First-principles data

We ran r²SCAN on alpha-Bi<sub>2</sub>O<sub>3</sub> (spin polarization neglected) and found that its calculated VBM–CBM gap is 2.77 eV. Experiment gives Bi2O3 (α, monoclinic, P21/c) a band gap of 2.8 eV.
We ran r²SCAN on CuGePS [Pca2<sub>1</sub>] and found that its calculated VBM–CBM gap is 0.63 eV.
We ran HSEsol on Al<sub>32</sub>Sb<sub>16</sub>P<sub>15</sub>N [I-4] and found that its calculated VBM–CBM gap is 1.56 eV.
We ran r²SCAN on MoPm<sub>16</sub>Se<sub>7</sub>O<sub>48</sub> [P-1] (remark: 4f levels left out) and found that its calculated VBM–CBM gap is 2.86 eV.
We ran HSE on SmSnF7 [P21/c] (remark: 4f levels left out) and found that its calculated VBM–CBM gap is 7.66 eV.
When SnBeP<sub>2</sub> [I-42d] is calculated with evGW0, the calculated VBM–CBM gap is 1.88 eV.
We ran HSE06+D3 on MoY<sub>2</sub>Te<sub>3</sub>O<sub>12</sub> [Pnma] and found that its calculated VBM–CBM gap is 4.19 eV.
We ran HSE06+D3 on Bi<sub>2</sub>Te<sub>3</sub> [R-3m] and found that its calculated VBM–CBM gap is 0.63 eV. When it is measured, the band gap is 0.15 eV (300 K).
When BaPbP [P4/nmm] is calculated with HSE, the calculated VBM–CBM gap is 0.00 eV.
When TiCeBa<sub>4</sub>O<sub>8</sub> [Cmmm] is calculated with HSE, the calculated VBM–CBM gap is 4.18 eV.
When TiCaGeO<sub>5</sub> [C2/c] is calculated with HSE, the calculated VBM–CBM gap is 4.52 eV.
When HfCuKS<sub>3</sub> [Cmcm] is calculated with HSE, the calculated VBM–CBM gap is 1.64 eV. Experiment gives it a band gap of 1.7 eV (powder, diffuse reflectance).
When CaHg8Zn7O16 [C2/m] is calculated with r2SCANh, the calculated VBM–CBM gap is 2.17 eV.
We ran r²SCAN on Zn<sub>8</sub>Cu<sub>4</sub>Sc [I4/mmm] and found that its calculated VBM–CBM gap is 0.00 eV.
When Ag<sub>4</sub>Ga<sub>3</sub>RhS<sub>8</sub>O<sub>32</sub> [C2/m] is calculated with r2SCANh, the calculated VBM–CBM gap is 3.34 eV.
We ran DD-r2SCANH on CrHoO<sub>4</sub>Cl [C2/m] (remark: 4f levels left out) and found that its calculated VBM–CBM gap is 3.30 eV.
We ran HSE on In<sub>2</sub>AgSbTe<sub>2</sub> [I-4m2] and found that its calculated VBM–CBM gap is 0.47 eV.
We ran HSE on IrAuSe<sub>4</sub> [P2/m] and found that its calculated VBM–CBM gap is 0.55 eV.
When tetragonal spinel Zn<sub>2</sub>GeO<sub>4</sub> is calculated with HSE, the calculated VBM–CBM gap is 3.74 eV. Experimentally, Zn2GeO4 (R-3) has a band gap of 4.4 eV (powder, diffuse reflectance).
We ran PBE0 on NiAl7W12O48 [P1] and found that its calculated VBM–CBM gap is 2.87 eV.
We ran r2SCAN+rVV10 on Pb<sub>4</sub>TeBr<sub>6</sub> [Cm] and found that its calculated VBM–CBM gap is 1.99 eV.
We ran HSE on BiNaSeS [C2/m] and found that its calculated VBM–CBM gap is 1.12 eV.
When Ruddlesden–Popper Pb<sub>2</sub>Cs<sub>3</sub>Br<sub>7</sub> is calculated with HSE, the calculated VBM–CBM gap is 2.59 eV.
We ran HSE on WMoO6 [Amm2] and found that its calculated VBM–CBM gap is 2.94 eV.